Q: What does DFT-LDA give for a Sb atom occupying a Ge lattice site in GeSi11 (space group C222) (1 out of 4)?
A: The theoretical widest gap near the Fermi level is 0.529 eV and the theoretical gap between filled and empty levels is 0.000 eV.

Q: What does HSE06 hybrid DFT give for a Bi atom occupying a Ge lattice site in SrMgGe (strontium magnesium germanide) (space group Pnma) (1 out of 8)?
A: The theoretical widest gap near the Fermi level is 0.433 eV and the theoretical gap between filled and empty levels is 0.000 eV.

Task: estimate the r2SCAN meta-GGA result for Bi substituting for Sn (site 2 of 2) in Zr2Sn3S10 (space group P-3m1) (1 in 9).
Answer: theoretical widest gap near the Fermi level 0.670 eV and theoretical gap between filled and empty levels 0.000 eV

Q: What does GGA-PBEsol give for a P atom occupying an O lattice site (site 2 of 3) in CsLi2H3O3 (space group P21/m) (16.7% P doping)?
A: The theoretical widest gap near the Fermi level is 2.071 eV and the theoretical gap between filled and empty levels is 0.096 eV.

Q: What does r2SCAN0 give for a neutral Sc-on-Y antisite in YScIn2N4 (yttrium scandium indium nitride) (space group P21/m) (supercell size: 32 atoms)?
A: The theoretical widest gap near the Fermi level is 3.208 eV and the theoretical gap between filled and empty levels is 3.208 eV.

Task: estimate the mBEEF result for BaCrS2 (barium chromium sulfide) (space group P4/nmm).
Answer: theoretical widest gap near the Fermi level 0.480 eV and theoretical gap between filled and empty levels 0.480 eV

Q: What does LC-ωPBE give for a neutral missing Cd atom in Mg3Cd2ZnTe6 (magnesium cadmium zinc telluride) (space group P-4m2) (supercell size: 48 atoms) (remark: doubtful: the k-mesh, or the interpolation on it, may be too coarse)?
A: The theoretical widest gap near the Fermi level is 4.592 eV, the theoretical gap between filled and empty levels is 4.592 eV, the net spin moment of the cell is 2 μB and the largest spin moment on one atom is 0.339 μB.

Task: estimate the revPBE0 result for barium iron niobate (space group Fm-3m) (remark: not the ground state).
Answer: theoretical widest gap near the Fermi level 3.440 eV, theoretical gap between filled and empty levels 3.440 eV and largest spin moment on one atom 4.240 μB

Task: estimate the PBEsol+SOC result for a Cl atom occupying a F lattice site (6-fold site) in Ce2SeF4 (space group R-3m) (25% Cl doping) (remark: doubtful: the moment doesn't fit the electron count, so bands are partly filled on this k-mesh).
Answer: theoretical widest gap near the Fermi level 2.026 eV and theoretical gap between filled and empty levels 0.000 eV

Task: estimate the HSE06 hybrid DFT result for an Al atom occupying a Ga lattice site in AgCd2GaS2Se2 (space group Pm) (1 out of 4).
Answer: theoretical widest gap near the Fermi level 0.337 eV and theoretical gap between filled and empty levels 0.337 eV

Q: What does HISS give for a neutral missing Al atom in Sc2GaAlN4 (scandium gallium aluminum nitride) (space group I-4) (supercell size: 32 atoms)?
A: The theoretical widest gap near the Fermi level is 2.132 eV, the theoretical gap between filled and empty levels is 0.000 eV, the net spin moment of the cell is 1 μB and the largest spin moment on one atom is 0.188 μB.

Task: estimate the HSE06 hybrid DFT result for a Sb atom occupying a Te lattice site (4-fold site) in Cs2Te3 (cesium telluride) (space group Immm) (1 out of 21) (remark: doubtful: the cells may differ in a second way, such as a distortion that only some of them made, so their differences needn't come from the stated change).
Answer: theoretical widest gap near the Fermi level 0.922 eV and theoretical gap between filled and empty levels 0.922 eV

Task: estimate the ωB97X result for CaPb15Se16 (calcium lead selenide) (space group Im-3m).
Answer: theoretical widest gap near the Fermi level 4.486 eV and theoretical gap between filled and empty levels 4.486 eV

Q: What does DD-PBE0+SOC give for a neutral missing Te atom (next to 4 Cd) in Cd4ZnTe5 (cadmium zinc telluride) (space group I-4) (supercell size: 30 atoms)?
A: The theoretical widest gap near the Fermi level is 1.583 eV and the theoretical gap between filled and empty levels is 1.583 eV.
As measured, Cd0.8Zn0.2Te (alloy, F-43m) has an optical gap of 1.57 eV (300 K, transmission cut-on energy, optical transmission).

Q: What does HSE06 hybrid DFT give for Na3Sn2F6Cl (space group R-3c)?
A: The theoretical widest gap near the Fermi level is 4.226 eV and the theoretical gap between filled and empty levels is 4.226 eV.
In experiments on it, the band gap is 3.88 eV (UV-vis-NIR diffuse reflectance).

Task: estimate the HSE06 hybrid DFT result for I substituting for Cl in Tl3ClBr2 (space group C2/m) (1 in 5).
Answer: theoretical widest gap near the Fermi level 3.017 eV and theoretical gap between filled and empty levels 3.017 eV

Q: What does HSE06 hybrid DFT give for Ag2AlAsS4 (space group P1)?
A: The theoretical widest gap near the Fermi level is 1.921 eV and the theoretical gap between filled and empty levels is 1.921 eV.

Task: estimate the HSE06 hybrid DFT result for Sc12TiCu13O26 (scandium titanium copper oxide) (space group R-3) (remark: doubtful).
Answer: theoretical widest gap near the Fermi level 2.329 eV

Task: estimate the r2SCAN meta-GGA result for K2NaIrH6 (potassium sodium iridium hydride) (space group Fm-3m).
Answer: theoretical widest gap near the Fermi level 2.923 eV and theoretical gap between filled and empty levels 2.923 eV

Q: What does DD-PBE0 give for a Te atom occupying a Se lattice site (site 1 of 4) in Zn3SSe2 (space group Cm) (1 out of 12)?
A: The theoretical widest gap near the Fermi level is 2.574 eV and the theoretical gap between filled and empty levels is 2.574 eV.

Q: What does HSE06 hybrid DFT give for a P atom occupying a N lattice site (next to 3 In, 1 Sc and 2 Y) in YScInN3 (yttrium scandium indium nitride) (space group P2/m) (1 out of 12)?
A: The theoretical widest gap near the Fermi level is 2.018 eV and the theoretical gap between filled and empty levels is 2.018 eV.

Task: estimate the WC result for a Pb atom occupying a Sn lattice site in kesterite BeCu2SnSe4 (1 out of 4).
Answer: theoretical widest gap near the Fermi level 0.442 eV and theoretical gap between filled and empty levels 0.000 eV

Q: What does HSE06 hybrid DFT give for a neutral Al-on-In antisite in In2Al2P3As (space group Cmm2) (supercell size: 32 atoms)?
A: The theoretical widest gap near the Fermi level is 1.976 eV and the theoretical gap between filled and empty levels is 1.976 eV.

Q: What does HSE06 hybrid DFT give for a Cd atom occupying a Tl lattice site (next to 3 F and 3 O) in Tl3TeO3F3 (space group R3) (1 out of 9) (remark: doubtful)?
A: The theoretical widest gap near the Fermi level is 1.428 eV.

Q: What does N12 give for Hg2TeBr3 (space group P21/c)?
A: The theoretical widest gap near the Fermi level is 1.842 eV and the theoretical gap between filled and empty levels is 1.842 eV.
In experiments on Hg2TeBr3 (P21/c), the band gap is 2.03 eV (optical absorption edge).

Q: What does BEEF-vdW give for VAl2Cl8 (vanadium aluminum chloride) (space group C2/c)?
A: The theoretical widest gap near the Fermi level is 1.821 eV and the theoretical gap between filled and empty levels is 1.821 eV.

Task: estimate the DD-RSH-CAM result for As2Se3 (space group C2/m).
Answer: theoretical widest gap near the Fermi level 0.905 eV and theoretical gap between filled and empty levels 0.905 eV
As measured, As2Se3 (amorphous) has an optical gap of 1.76 eV (298 K, Tauc gap).

Q: What does HSE06+D3(BJ) give for Re2STe3 (space group P-1)?
A: The theoretical widest gap near the Fermi level is 0.481 eV and the theoretical gap between filled and empty levels is 0.481 eV.

Q: What does HSE06 hybrid DFT give for a Ga atom occupying a Si lattice site in Mg3ZnSi2O8 (space group P-3m1) (1 out of 6)?
A: The theoretical widest gap near the Fermi level is 5.330 eV, the theoretical gap between filled and empty levels is 0.325 eV, the net spin moment of the cell is 1 μB and the largest spin moment on one atom is 0.199 μB.

Task: estimate the HSE06 hybrid DFT result for a neutral missing Br atom (5-fold site) in Na2SnBr4 (sodium tin bromide) (space group Cmmm) (supercell size: 28 atoms).
Answer: theoretical widest gap near the Fermi level 1.674 eV, theoretical gap between filled and empty levels 1.517 eV, net spin moment of the cell 1 μB and largest spin moment on one atom 0.389 μB

Task: estimate the OFR2 result for a Ca atom occupying a Bi lattice site in skippenite (Bi2Se2Te) (space group R-3m) (1 out of 14).
Answer: theoretical widest gap near the Fermi level 1.043 eV and theoretical gap between filled and empty levels 0.000 eV
Measurements on undoped Bi2Se2Te (alloy, R-3m) find a band gap of 0.25 eV (ARPES at 10-80 K).

Q: What does HSE06@PBE give for La2YAlO6 (lanthanum yttrium aluminum oxide) (space group R-3)?
A: The theoretical widest gap near the Fermi level is 7.187 eV and the theoretical gap between filled and empty levels is 7.187 eV.